DFT results

Crystal, Space group, System, measured, Method, Remark, Result
Co4PdNi, Amm2, "(010) surface, 7.6 Å film", -, EAM (force field), -, surface energy 2.05 J/m²
orthorhombic MoPd2(100), Cmcm, 4.1 Å film, -, vdW-DF3-opt1, doubtful: it includes the strain energy of another functional's geometry, surface energy 2.53 J/m²
Hf2VS4Se2, C2/m, -, -, optB86b-vdW, doubtful: it includes the strain energy of another functional's geometry, formation energy -1.33 eV per atom
tetragonal Cu5Ta(101), P4/mmm, 7.8 Å film, -, HSE06, doubtful: it includes the strain energy of another functional's geometry, surface energy 1.79 J/m²
InGaAl3P5, Imm2, "(010) surface, 7.8 Å film", -, SCAN+rVV10, doubtful: it includes the strain energy of another functional's geometry, surface energy 1.04 J/m²
orthorhombic Hg3S2Se2Zn, Cmm2, "neutral V_Zn, 32-atom cell, from the pure elements", -, LDA, doubtful: it includes the strain energy of another functional's geometry, formation energy 3.25 eV
CrCuAl, P4/nmm, "neutral Al-on-Cu antisite, 24-atom cell", -, LDA, -, density of states within about 0.4 eV of the Fermi level 0.503 states/eV per atom
orthorhombic CSi2Sn, Fmm2, -, -, PET-OMat-S (machine-learned potential), -, shear modulus (Hill average) 50.45 GPa; Young's modulus (Hill average) 128.1 GPa; Poisson's ratio (Hill average) 0.269; longitudinal speed of sound in a polycrystal 6.249 km/s; transverse speed of sound in a polycrystal 3.511 km/s; elastic Debye temperature 436.2 K
Ir2CuAl4, R-3m, "(0001) surface, 13.3 Å film", -, HISS+SOC, -, computed band gap 0.00 eV
rhombohedral LiSe2V, R3m, -, -, PBEsol+DMFT, -, largest lasting moment of a d shell in the paramagnet 0.158 μB; largest instantaneous moment of a d shell 1.910 μB
monoclinic Al3As2BP2, Cm, -, -, rev-vdW-DF2, -, volume 19.5 Å³ per atom
Hf2AsP, R3m, "Zr substituting for Hf (site 2 of 2), 1 in 26", -, r2SCAN, -, lattice constant a 3.680 Å; lattice constant c 19.21 Å; mean distance from the doped site to its 6 nearest neighbours 2.690 Å; change in volume per atom 0.150 %
cubic AlNbRu2, Fm-3m, "Cd_Al, 1 in 8", -, rVV10, doubtful: it includes the strain energy of another functional's geometry, substitution energy 2.52 eV
rhombohedral Pd4W, R-3m, -, -, HSE06, -, density of states within about 0.2 eV of the Fermi level 0.775 states/eV per atom
cubic BaSr(111), Fd-3m, 11.0 Å film, -, r2SCAN, -, work function 2.50 eV
rhombohedral CrCsTe2, R-3m, -, -, PBEsol, -, hole mass (harmonic mean over directions) 0.503 m_e; shear modulus (Hill average) 21.16 GPa; Young's modulus (Hill average) 53.19 GPa; elastic constant C11 67.53 GPa; elastic constant C12 18.59 GPa; elastic constant C13 22.69 GPa
hexagonal GaInO3, -, "Ru_In, 1 in 6", -, PBEsol+DMFT, -, largest lasting moment of a d shell in the paramagnet 0.957 μB; largest instantaneous moment of a d shell 1.372 μB
monoclinic AgPt2Se4, P2/m, "neutral V_Ag, 28-atom cell", -, PBE0-1/3, -, computed widest gap near the Fermi level 1.053 eV; computed gap between filled and empty levels 0.000 eV
monoclinic FeO4Ta, C2/m, -, -, r2SCAN, -, formation energy -2.50 eV per atom
MnCoGe, P63/mmc, -, "ordered moment 2.4 μB (hexagonal Ni2In-type, for Mn, NMR)", HSE06, -, net spin moment of the cell 53.34 μB; largest spin moment on one atom 3.762 μB
tetragonal Co2CrZn2, I4/mmm, "neutral Co_Cr, 25-atom cell, from the pure elements", -, TM, doubtful: it includes the strain energy of another functional's geometry, formation energy 0.16 eV
orthorhombic BF5Li2, Fddd, "Ge_B, 1 in 4", -, DD-r2SCANH, doubtful, computed widest gap near the Fermi level 6.529 eV
orthorhombic In3Mg2Y(100), Cmmm, 4.5 Å film, -, MS0, doubtful: it includes the strain energy of another functional's geometry, surface energy 0.87 J/m²
β-InSe, P63/mmc, "Fe substituting for In, 1 in 16", -, r2SCAN+D3(BJ), -, substitution energy 1.63 eV
hexagonal Co3Cu, P-6m2, -, -, HISS, -, density of states within about 0.4 eV of the Fermi level 0.355 states/eV per atom; spin polarisation near the Fermi level -38.96 %; largest spin moment on one atom 2.152 μB
Ti3InN, Pm-3m, "Fe substituting for In, 1 in 8", -, r2SCAN+rVV10, "doubtful: the cells may differ in a second way, such as a distortion that only some of them made, so their differences needn't come from the stated change", substitution energy -0.04 eV
tetragonal SrY3Zn4, P4/mmm, "neutral V_Y (site 2 of 3), 32-atom cell, from the pure elements", -, r2SCAN, -, formation energy 1.93 eV
zinc-blende SZn, F-43m, "Te_Zn, 1 in 16", -, LDA, doubtful: it includes the strain energy of another functional's geometry, substitution energy 3.84 eV
NaRhS2, P-3m1, "(10-10) surface, 9.3 Å film", -, rev-vdW-DF2, doubtful: it includes the strain energy of another functional's geometry, surface energy 0.94 J/m²
rhombohedral OSiY(11-20), R-3m, 3.8 Å film, -, HISS, -, ionization potential 3.82 eV
trigonal HfIr2Sc2, P-3m1, "neutral B_i, 45-atom cell", -, r2SCAN, -, largest shift of a host atom 0.518 Å
tetragonal PRu2SiSr(100), I4mm, 6.2 Å film, -, r2SCAN+D3(BJ)-ATM, -, surface energy 2.03 J/m²